{"formula": "GaPdV2", "sg": "P4/mmm", "xc": "DFT (PBEsol)", "C44 [GPa]": 102.5, "polarization-averaged intraband plasma energy [eV]": 5.353, "in-plane Drude plasma frequency [eV]": 5.797, "c-axis unscreened plasma energy [eV]": 4.333, "ρ × λ (directional average) [10⁻¹⁶ Ω m²]": 7.315, "ρλ figure of merit for basal-plane transport [10⁻¹⁶ Ω m²]": 6.101}
{"formula": "rock-salt InN", "sg": "Fm-3m", "case": "biaxially strained by -0.8% in the (110) plane", "xc": "GFN1-xTB (tight binding)", "V/N [Å3/atom]": 14.2, "experiment": "unstrained InN (P63mc): volume = 15.39 Å³/atom (diffraction)"}
{"formula": "InPdRuCd", "sg": "F-43m", "xc": "HISS+SOC", "computed band gap Eg [eV]": 0.00}
{"formula": "LiH2I", "sg": "P2_1/m", "xc": "r2SCAN+D3(BJ)", "V/N [Å3/atom]": 19.3}
{"formula": "AlIn2BP4", "sg": "Amm2", "xc": "r2SCAN meta-GGA", "lowest zone-centre optic mode frequency (negative when imaginary) [1/cm]": 59.66}
{"formula": "Sc3AsS2Se4", "sg": "Cm", "case": "ε_[010] = +1.5%, uniaxial", "xc": "MACE-MPA-0+D3(BJ) (machine-learned potential)", "remark": "without LO-TO splitting", "ω_max(Γ) [1/cm]": 299}
{"formula": "ordered CaAg4Zn0.5Hg0.5", "sg": "P-6m2", "xc": "r2SCAN meta-GGA", "D(E) averaged from about 0.4 eV below to about 0.4 eV above EF [states/eV per atom]": 0.360, "modulus of rigidity (Hill average) [GPa]": 27.62, "E_Hill [GPa]": 73.65, "C11 [GPa]": 107.2, "C12 [GPa]": 51.10, "C13 [GPa]": 53.82}
{"formula": "Ga3PAs2", "sg": "I-4m2", "case": "biaxially strained by +1.2% in the (001) plane", "xc": "r2SCAN meta-GGA", "relative change in the (001) interplanar spacing [%]": -1.044}